Computed values

Q: What does r2SCAN meta-GGA give for O6 Ru2 Sr1 [P3̄1m, trigonal]?
A: The a-axis lattice constant is 5.266 Å, the unit-cell parameter c is 5.113 Å, the ρ is 5.217 g/cm³ and the average nearest-neighbor distance ⟨dNN⟩ is 2.000 Å.
Measurements on it find a = 5.207, c = 5.222 Å (7.5 K, neutron powder diffraction).

Task: estimate the TASK result for hexagonal lanthana ([11̄00]–[0001] shear strain: +3%) (remark: doubtful).
Answer: conduction-band effective mass 1.54 mₑ